| formula | symmetry | functional | volume [Å³ per atom] | measured |
|---|---|---|---|---|
| ZnO | - | DFT-HSE06 | 11.9 | volume = 11.90 Å³/atom (298 K, diffraction) |
| RbLaS2 (rubidium lanthanum sulfide) | #166 | DFT-r2SCAN | 30.9 | volume = 30.54 Å³/atom (293 K, diffraction) |
| NiBaN | Pnma, orthorhombic | DFT-r2SCAN | 20.3 | - |
| LaRh6Ge4 | P-6m2 | DFT-r2SCAN | 15.7 | - |
| LuTe$_{2}$ | P-3m1, trigonal | r2SCAN+rVV10 | 32.8 | - |
| RhGdSr$_{3}$O$_{6}$ | R-3c, rhombohedral | DFT-r2SCAN | 14.4 | - |
| PdSO$_{4}$ | C2/c, monoclinic | DFT-r2SCAN | 14.2 | - |
| CaO$_{2}$ | C2/c, monoclinic | DFT-r2SCAN | 12.7 | - |
| LuNa$_{3}$Br$_{6}$ | P2$_{1}$/c, monoclinic | r2SCAN+rVV10 | 28.1 | - |
| MgI$_{2}$ | P4$_{2}$/nmc, tetragonal | r2SCAN+rVV10 | 40.0 | MgI2 (P-3m1): volume = 34.18 Å³/atom (150 K, diffraction) |
| RbScO2 | R-3m | DFT-r2SCAN | 14.7 | RbScO2 (P63/mmc): volume = 14.63 Å³/atom (diffraction) |
| Ca$_{2}$P$_{2}$Se$_{6}$ | R-3, rhombohedral | DFT-r2SCAN | 28.2 | Ca2P2Se6 (P21/c): volume = 24.90 Å³/atom (diffraction) |